First-principles data

compound	space group	case	lab value	functional	computed energy band gap [eV]
Li3PS4	P-43m	-	-	DD-r2SCANH	5.90
Fe3 Pb1 Sb2	P-6m2	-	-	PBEsol+DMFT	0.00
K4H4TeSSe2	Cm	-	-	optB88-vdW	2.64
Cs3 Rb1 S2	P-4m2	P = 0.5 GPa	-	LDA	1.86
HgTe	F-43m	-	band gap = 0 eV (a semimetal, at an unstated temperature)	HISS	0.24
Ga2 Ir1 Sc1	Cmcm	uniaxial strain ∥ [010]: -1.5%	-	HSE06	0.00
Pb2IrRhN2	Pmmm	-	-	HSE06	0.00
Mo3 Ta5	Im-3m	-	-	r2SCAN	0.00
Li7 O4 Rb1	P-43m	-	-	DD-RSH-CAM	6.69
Br8 Ca1 Ra2 Sr1	C2/m	uniaxial strain ∥ [010]: +3%	-	HSE06	5.05
Ta2Nb3C2N3	P-6m2	on the lattice of Ta2Mo3C2N3	-	r2SCAN	0.00
As1 Ga3 P1 Sb1	Cm	-	-	PBEsol	0.00